DFT results

Crystal, Space group, System, Theory, Remark, Result, experiment
GaLa4PS2, P2/m, -, DFT (r2SCAN), doubtful, electron-phonon coupling constant λ 0.218; electrons' mean free path at 300 K 8.458 nm, -
lonsdaleite (C), P6_3/mmc, lonsdaleite-type starting structure, HSE06+BSE, -, refractive index at 589 nm with excitons 2.430, "C (diamond, Fd-3m): refractive index 2.4 (optical)"
ScInCO, R-3m, -, B3PW91, -, calculated band gap 1.02 eV, -
TiPd3Au2 intermetallic, Cmmm, -, DFT (r2SCAN), -, formation energy -0.46 eV per atom, -
zirconium nitride (Zr3N4), R-3m, (0001)-plane biaxial strain: +0.8%, GW (G0W0@HSE06), -, calculated smallest direct gap 1.803 eV, "unstrained Zr3N4 (cubic (c-Zr3N4), I-43d): band gap 1.6 eV"
Sc3BiSeTe5, Cm, -1% biaxial strain in the (100) plane, r2SCAN+rVV10, -, volume 29.9 Å³ per atom, -
calcium zirconium selenide (Ca6ZrSe8), Fm-3m, (111)-plane biaxial strain: -1.2%, PET-OMat-S (machine-learned potential), -, volume 27.2 Å³ per atom, -
magnesium tin telluride (Mg4SnTe5), I4/mmm, -, DFT (r2SCAN), -, density 5.122 g/cm³; mean distance to the nearest neighbour 2.961 Å; lattice constant a 4.292 Å; lattice constant c 30.06 Å; mean distance from the Mg site to its 6 nearest neighbours 3.016 Å, -
Al5InN4P2, P3m1, -, DFT (r2SCAN), -, volume 13.9 Å³ per atom, -
InGa4PAs4, R3m, +1.5% biaxial strain in the (0001) plane, DFT (PBEsol), -, "energy relative to the unstrained cell 4.684 meV/atom; mean in-plane stress, positive in tension 2.101 GPa", -
GaInSTe, Pmn2_1, -, DFT (PBEsol), doubtful, lattice constant b 4.835 Å, -
ClPo, C2/m, (001)-plane biaxial strain: +2.25%, HSE06+D3(BJ), -, volume 30.1 Å³ per atom, -
BaCaFeO5Sr, Imm2, -, r2SCAN+rVV10, -, calculated band gap 0.00 eV, -
zirconium sulfide (Zr2S), P6_3/mmc, -, optPBE-vdW, without LO-TO splitting, highest zone-center phonon 310 cm⁻¹, -
BrCdCl2Rb, P4/mmm, -, DFT (r2SCAN), -, highest zone-centre vibration of the computed cell 271.2 cm⁻¹, -
B2AsP, P-4m2, 2 + 2 superlattice, hybrid DFT (HSE06), -, calculated band gap 1.73 eV, -
Cu2S4SiSr, I-42m, -, DFT (PBEsol), -, calculated smallest direct gap 1.319 eV, "Cu2S4SiSr (P31): smallest direct gap 3.4 eV (powder, diffuse reflectance)"
MgIn2O4, P21/m, -, DFT (PBEsol), -, volume 13.4 Å³ per atom, -
RuCu5 intermetallic, R32, -, HSE12s+SOC, -, calculated band gap 0.00 eV, -
TiSb2Rh9, P-3m1, -, DFT (PBEsol), -, lowest optical phonon at the zone centre (negative if imaginary) 83.48 cm⁻¹, -
B20 NiSi, P213, -1% biaxial strain in the (001) plane, MACE-MPA-0 (machine-learned potential), -, "energy relative to the unstrained cell 1.841 meV/atom; mean in-plane stress, positive in tension -2.643 GPa", -
As6Ge3MgZn2, C2, -, DFT (PBEsol), -, density of states within about 0.4 eV of the Fermi level 0.130 states/eV per atom, -
BaHSI, P63mc, -, PET-OMAD-S (machine-learned potential), -, shear modulus (Hill average) 7.35 GPa; Young's modulus (Hill average) 19.39 GPa; elastic constant C11 29.89 GPa; elastic constant C12 17.29 GPa; elastic constant C13 9.79 GPa; elastic constant C33 28.07 GPa, -
lithium gold chloride (Li4AuCl3), Pm-3m, -, PBEsol0, -, calculated smallest direct gap 4.956 eV, -
LiHfIrGe, F-43m, -, BEEF-vdW, -, electron effective mass 0.34 electron masses, -
COZr2, P4/mmm, -, r2SCAN-L, -, calculated band gap 0.00 eV, -
Cs2Mg2SnTe4, C2/m, -, DFT-LDA, -, formation energy -0.85 eV per atom, -
Fr4Na4SeTe3, I4mm, uniaxially strained by +3% along [110], HISS, -, "calculated smallest direct gap 2.770 eV; energy relative to the unstrained cell 2.498 meV/atom; uniaxial stress, positive in tension 0.671 GPa", -
HgSeTeZn, P3m1, (001)-plane biaxial strain: -3%, PET-OMAD-S (machine-learned potential), -, volume 27.2 Å³ per atom, -
titanium gallium boride (TiGaB), P-6m2, -, optB88-vdW, -, lowest optical phonon at the zone centre (negative if imaginary) 12.67 cm⁻¹, -
ScIrGa2, Cmcm, at 1.5 GPa, DFT (PBEsol), -, density of states within about 0.2 eV of the Fermi level 0.591 states/eV per atom, -
SrCaPt2Ga intermetallic, Imm2, -, hybrid DFT (HSE06), -, lowest optical phonon at the zone centre (negative if imaginary) 85.25 cm⁻¹, -